Calculated properties

α-lithium aluminum oxide (at 12 GPa) was studied in PBE+D3(BJ), where its calculated E$_g$ equals 6.92 eV. CaZn$_2$Sb$_2$ (space group #164) was studied in DFT-LDA, where its DOS near E$_F$ (about ±0.2 eV) equals 0.046 states/eV per atom. Within r²SCAN, Al2NP (space group P3m1) (at 5 GPa) (remark: without LO-TO splitting) is found to have a top zone-centre optical mode of 777 cm-1. ordered Sc$_{0.8}$In$_{0.2}$N (space group #166) was studied in GGA-PBEsol, where its volume per atom equals 11.4 Å3/atom. Within GGA-PBE, ordered ZnS$_{0.5}$Se$_{0.5}$ (space group #115) (biaxially strained by +2% in the (001) plane) is found to have a strain energy of 3.957 meV atom⁻¹ and an average of the two in-plane principal stresses (tension taken as positive) of 1.524 GPa. Within PET-OMat-S+D3(BJ) (machine-learned potential), beta-Mg3As2 (space group P-3m1) is found to have a volume per atom of 20.5 Å3/atom. Experiment gives Mg3As2 (Pn-3m) a volume of 22.70 Å³/atom (diffraction). rocksalt vanadium carbide (space group #225) was studied in GFN1-xTB (tight binding) (remark: without LO-TO splitting), where its top zone-centre optical mode equals 429 cm-1. Within MACE-MPA-0 (machine-learned potential), LaYAl$_2$O$_6$ (space group #155) is found to have a volume per atom of 10.8 Å3/atom. Within SevenNet-l3i5 (machine-learned potential), Ag$_3$CuNi$_2$Sn$_2$ (space group #115) (remark: doubtful: it relaxed to a cell whose proportions differ from the given one's by over 8%) is found to have a formation energy from the elements of -0.01 eV/atom. tetragonal PbTiO3 (space group P4mm) (+0.8% uniaxial strain along [110]) was studied in optB88-vdW, where its hole conductivity effective mass (directional harmonic mean) equals 0.475 mₑ. 2H-barium manganite (space group #194) (collinear AFM, moments changing sign from one (0001) plane to the next) was studied in WC, where its net spin moment equals 0.00 Bohr magnetons per atom. BiP$_3$Se$_2$Te$_4$ (space group #44) was studied in MACE-MPA-0 (machine-learned potential) (remark: without LO-TO splitting), where its top zone-centre optical mode equals 220 cm-1. Within r²SCAN, sodium ferrite (space group #12) (biaxially strained by +2% in the (001) plane) is found to have a largest single-site spin moment (m$_{max}$) of 4.060 μB. Experiment gives unstrained NaFeO2 (β, Pna21) an ordered moment of 4.2 μB (for Fe, 290 K). Within GGA-PBE, Hf$_4$CP$_4$ (space group #139) (biaxially strained by -1.2% in the (001) plane) is found to have a strain energy of 3.827 meV atom⁻¹ and an average of the two in-plane principal stresses (tension taken as positive) of -2.147 GPa. TiSi$_3$O$_8$ (space group #10) was studied in MACE-MPA-0+D3(BJ) (machine-learned potential), where its volume per atom equals 8.5 Å3/atom. PdAg$_3$Au$_2$Sn$_2$ (space group #6) was studied in GGA-PBE, where its DOS near E$_F$ (about ±0.2 eV) equals 0.311 states/eV per atom. Within HSE, ordered Ge$_{0.5}$Sn$_{0.5}$S$_{0.5}$Se$_{0.5}$ (space group #160) is found to have a calculated lowest direct band-gap energy E$_{dir}$ of 0.309 eV. Within GGA-PBE, zinc-blende AlP (space group F-43m) is found to have a length of lattice vector a of 5.508 Å, a mass density of 2.304 g/cm³ and an average nearest-neighbor distance ⟨d$_{NN}$⟩ of 2.385 Å. In the lab, AlP (F-43m) shows a = 5.467 Å (cubic, 298 K) and a density of 2.4 g/cm³ (cubic, 300 K). Within rev-vdW-DF2, TiF$_2$Cl$_2$ (space group #65) (biaxially strained by +1% in the (010) plane) (remark: doubtful) is found to have a hole conductivity effective mass (directional harmonic mean) of 1.520 mₑ. Within DFT-LDA, AlPb$_2$VO$_6$ (space group #38) (remark: doubtful) is found to have an effective mass of electrons of 0.96 mₑ. Within PET-OMat-S (machine-learned potential), WTa3 (space group P4/mmm) is found to have a volume per atom of 17.6 Å3/atom. Within r²SCAN, YCl3 (space group P63/m) (at 1 GPa) is found to have a volume per atom of 23.4 Å3/atom. When YCl3 (C2/m) at ambient pressure is measured, the volume is 31.05 Å³/atom (diffraction). Within r²SCAN, WMoAgAl5 (space group P4/mmm) (+1.2% biaxial strain in the (100) plane) is found to have a c-axis lattice parameter of 8.362 Å, a mass density of 6.995 g/cm³, an average nearest-neighbor distance ⟨d$_{NN}$⟩ of 2.724 Å, a minimum first-shell coordination distance d$_{min}$ of Mo of 2.724 Å, a longest Mo–neighbour distance in the first coordination sphere of 2.904 Å and a lattice strain Δd/d$_0$ of the (100) planes of -1.094 %. chalcopyrite CuInSe2 (space group I-42d) (+1.5% biaxial strain in the (001) plane) was studied in r²SCAN, where its calculated E$_g$ equals 0.00 eV. When unstrained CuInSe2 (I-42d) is measured, the band gap is 1.05 eV (optical absorption). Within GGA-PBEsol, ordered Sc$_{0.25}$In$_{0.25}$Al$_{0.5}$N (space group #74) (Imma atomic arrangement with 46% mixed pairs) is found to have a formation energy from the elements of -1.07 eV/atom. NbNi$_3$ (space group #221) (at 7.5 GPa) was studied in PET-OMat-S (machine-learned potential), where its longitudinal sound speed in the polycrystalline material equals 5.784 km s⁻¹, its transverse sound velocity v$_t$ of the polycrystalline aggregate equals 2.541 km s⁻¹ and its θ$_D$^el equals 371.9 K. Within GGA-PBEsol, silver indium selenide (space group #156) is found to have a volume per atom of 27.6 Å3/atom. When AgInSe2 (I-42d) is measured, the volume is 27.00 Å³/atom (diffraction). ordered Hf$_{0.25}$Zr$_{0.75}$N (space group #65) was studied in GGA-PBEsol, where its mass density equals 9.022 g/cm³, its average nearest-neighbor distance ⟨d$_{NN}$⟩ equals 2.253 Å, its length of lattice vector a equals 6.424 Å, its cell length b equals 9.077 Å, its c-axis lattice parameter equals 3.208 Å and its Zr-site bond length averaged over the 6 nearest neighbours equals 2.281 Å. Within GGA-PBE, ordered Cs$_{0.5}$Rb$_{0.5}$I$_4$ (space group #7) (biaxially strained by -1% in the (001) plane) is found to have a volume per atom of 51.4 Å3/atom. WTiV$_2$O$_8$ (space group #10) (+1.5% uniaxial deformation along [001]) was studied in GGA-PBE, where its calculated E$_g$ equals 0.00 eV. CuIn$_2$Al$_3$O$_8$ (space group #8) (biaxially strained by +0.8% in the (001) plane) was studied in GGA-PBE, where its longest Al–neighbour distance in the first coordination sphere equals 2.006 Å and its lattice strain Δd/d$_0$ of the (001) planes equals -0.843 %. Within r²SCAN, ScLuAl$_2$O$_6$ (space group #121) (remark: doubtful: it includes the strain energy of another functional's geometry) is found to have a formation energy from the elements of -3.54 eV/atom.